At the PET-OMat-S (machine-learned potential) level, Ge2Sb2Te5 (GST-225) in Cm, #8 shows an average volume per atom of 32.3 Å^3/atom.
At the MACE-MPA-0 (machine-learned potential) level, β-strontium disilicide shows an average volume per atom of 22.7 Å^3/atom. As measured, SrSi2 (I41/amd) has a volume of 22.63 Å³/atom (diffraction).
At the DFT (PBEsol) level, CoPd2Ni in Pmmm, #47 shows an average volume per atom of 12.7 Å^3/atom.
At the DFT (r2SCAN) level, BaSrZrO4 in Cmcm, #63 shows an average volume per atom of 16.2 Å^3/atom.
According to DFT (PBEsol), SnZr3O4F6 in Fm-3m, #225 has an average volume per atom of 11.5 Å^3/atom.
At the DFT (PBEsol) level, MoAs2 (molybdenum diarsenide) in C2/m, #12 shows an average volume per atom of 16.6 Å^3/atom. Measurements on MoAs2 (C2) find a volume of 16.77 Å³/atom (diffraction).
At the DFT (LDA) level, BaSrMoO4 in I4mm shows an average volume per atom of 14.2 Å^3/atom.
At the PET-OMAD-S (machine-learned potential) level, CuAl6 in C2/m, #12 shows an average volume per atom of 15.3 Å^3/atom.